Calculated properties

Co<sub>3</sub>Pt<sub>4</sub>Cu (110) (No. 123), film thickness 3.8 Å | HSE06 | calculated band gap E<sub>g</sub>: 0.00 eV
BaSrMgHgN (No. 47) | LDA | calculated band gap E<sub>g</sub>: 0.00 eV
Ti<sub>2</sub>TaRu<sub>6</sub>Al<sub>3</sub> (10-10) (No. 164), film thickness 11.1 Å | HSE06 | calculated band gap E<sub>g</sub>: 0.00 eV
RhNiCuGa (F-43m), (110) surface, 4.1 Å film | PBEsol | calculated band gap E<sub>g</sub>: 0.00 eV
Be2HgZnS4 (Cm), (010) surface, 5.5 Å film | HSE06 | calculated band gap E<sub>g</sub>: 3.16 eV
TiPdZn<sub>2</sub> (110) (No. 216), film thickness 4.3 Å | HSE06 | calculated band gap E<sub>g</sub>: 0.00 eV
AgCuNiSn (10-10) (No. 166), film thickness 5.0 Å | PBEsol | calculated band gap E<sub>g</sub>: 0.00 eV
ZrVGe (I4/mmm), (001) surface, 7.2 Å film | HSE06 | calculated band gap E<sub>g</sub>: 0.00 eV
Y<sub>2</sub>Cr<sub>3</sub>Al (No. 166) | PBEsol+DMFT | calculated band gap E<sub>g</sub>: 0.00 eV
Ga2Te5 (Cmc21) | r2SCANh | calculated band gap E<sub>g</sub>: 1.32 eV; vs expt.: Ga2Te5 (I4/m): smallest direct gap = 1.36 eV (film, optical absorption corrected for scattering)
WP<sub>2</sub> (110) (No. 12), film thickness 8.7 Å | PBEsol | calculated band gap E<sub>g</sub>: 0.00 eV; vs expt.: bulk WP2 (Cmc21): band gap = 0 eV (a metal, no gap)
Co<sub>2</sub>PtCu<sub>2</sub>Al<sub>3</sub> (No. 25) | LDA | calculated band gap E<sub>g</sub>: 0.00 eV